Simulation summary

Cu2Co3Ni3 in P4mm by DFT (PBEsol) → density 9.379 g/cm³, mean distance to the nearest neighbour 2.448 Å, lattice constant a 3.495 Å, lattice constant c 6.956 Å, mean distance from the Cu site to its 12 nearest neighbours 2.468 Å
CuCr$_4$AlS$_8$ in F$\bar{4}$3m by DFT (PBE) → density 3.729 g/cm³, mean distance to the nearest neighbour 2.320 Å, lattice constant a 9.961 Å, mean distance from the Al site to its 4 nearest neighbours 2.294 Å; vs observed: a = 9.941 Å (300 K, synchrotron powder XRD)
CuRh2O4 in Fd-3m, -0.75% uniaxial strain along [110] by DFT (PBEsol) → density 7.277 g/cm³, mean distance to the nearest neighbour 2.005 Å, shortest distance from Rh to its first shell of neighbours 2.030 Å, longest distance from Rh to its first shell of neighbours 2.032 Å
LiScS$_2$ in R$\bar{3}$m by DFT (PBEsol) → density 2.788 g/cm³, mean distance to the nearest neighbour 2.572 Å, lattice constant a 3.648 Å, lattice constant c 17.99 Å, mean distance from the Sc site to its 6 nearest neighbours 2.558 Å; vs observed: a = 3.687, c = 18.318 Å (α-NaFeO2 type)
InGa$_2$BSb$_4$ in Pmm2 by DFT (PBEsol) → density 5.791 g/cm³, mean distance to the nearest neighbour 2.557 Å, lattice constant a 4.193 Å, lattice constant b 4.203 Å, lattice constant c 12.24 Å, mean distance from the B site to its 4 nearest neighbours 2.414 Å
ReMoO6 in P4212 by DFT (LDA) → density 6.054 g/cm³, mean distance to the nearest neighbour 1.851 Å, lattice constant a 5.255 Å, lattice constant c 7.511 Å, mean distance from the Re site to its 5 nearest neighbours 1.850 Å
Al$_2$AsSb in P$\bar{4}$m2 by DFT (PBE) → density 3.896 g/cm³, mean distance to the nearest neighbour 2.559 Å, lattice constant a 4.229 Å, lattice constant c 5.974 Å, mean distance from the Al site to its 4 nearest neighbours 2.590 Å
Li in Im-3m by DFT (PBE) → density 0.570 g/cm³, mean distance to the nearest neighbour 2.972 Å, lattice constant a 3.432 Å, mean distance from the Li site to its 8 nearest neighbours 2.972 Å; vs observed: density 0.534 g/cm³ (bc cubic, 293 K), a = 3.509 Å (bcc, 293 K)